Calculated properties

With rev-vdW-DF2, we obtain for chalcopyrite BeCN₂ a net magnetic moment μ of 0.00 Bohr magnetons per atom.
Calculations on monoclinic NaAsTe₂ in C2/c with an independent-particle absorption spectrum (r2SCAN, shifted to HSE06's gap) yield an electronic contribution to the relative permittivity at the independent-particle level of 11.23, an independent-particle birefringence Δn in the long-wavelength limit of 1.398, a long-wavelength refractive index (IPA) of 3.35, a spread of the absorption onset energy E_onset between polarisations of 0.39 eV and a computed optical absorption edge minus bandgap of 0.16 eV.
With r2SCAN meta-GGA, we obtain for monoclinic Ba₂SrWO₆ in C2/m a net magnetic moment μ of 0.00 Bohr magnetons per atom.
With Boltzmann equation in r2SCAN, we obtain for NaZnSb in Pnma (temperature: 300) a mean phonon thermal conductivity at 300 K calculated with the r2SCAN functional of 1.56 W/(m K). As measured, NaZnSb (P4/nmm) has a thermal conductivity of 1.5 W/(m K) (polycrystal, 100% dense, 295 K, less the electrons' part, total less Wiedemann-Franz part).
With r2SCAN meta-GGA, we obtain for trigonal Ta₃Al₅C₂ in P3̄m1 a mass density of 7.85 g/cm^3, an E_compound − E_competing phases of 147 meV/atom, a cohesive energy of the solid of 6.01 eV per atom and a N(EF) of 0.32 per eV per atom.
With r2SCAN meta-GGA, we obtain for KLi2PS4 in I-42m a mass density of 2.06 g/cm^3, an E_compound − E_competing phases of -18 meV/atom and a cohesive energy of the solid of 3.53 eV per atom.
Calculations on tetragonal RbAg₂HS₂ in I4mm with r2SCAN meta-GGA yield a net magnetic moment μ of 0.00 Bohr magnetons per atom.
With r2SCAN+D4, we obtain for monoclinic PtTa₂Se₆ in C2/m a V/N of 22.6 Å3/atom.
Calculations on cubic sodium hexafluorophosphate (NaPF₆) in Fm3̄m with r2SCAN+rVV10 yield a frequency of the softest optical mode at the Brillouin-zone center of -50 cm⁻¹ and a highest Γ-point phonon frequency including LO–TO splitting of 923 cm⁻¹.
With DFT (PBEsol), we obtain for cubic NiZrTe in F4̄3m a net magnetic moment μ of 0.00 Bohr magnetons per atom.
With r2SCAN+rVV10, from the optical spectrum, we obtain for KCu4As2 in R-3m (wavelength: 633, thickness: 10) a free-carrier plasma energy of 4.04 eV.
With r2SCAN, from the Fermi surface, we obtain for cubic BaPdSi in P2₁3 a mean intraband plasma frequency of 2.26 eV.
Calculations on BiFeS in P21/c with r2SCAN meta-GGA yield a net magnetic moment μ of 0.00 Bohr magnetons per atom.
With r2SCAN meta-GGA, we obtain for orthorhombic NiSiAs in Pbca a V/N of 14.6 Å3/atom.
Calculations on monoclinic CsBrClF in Cm with DD-r2SCANH with spin-orbit coupling yield a computed bandgap energy of 5.95 eV.
Calculations on monoclinic TaH₃As₂O₉ in C2 (start: r²SCAN) with GW (G0W0@r2SCAN) yield a computed bandgap energy of 6.16 eV.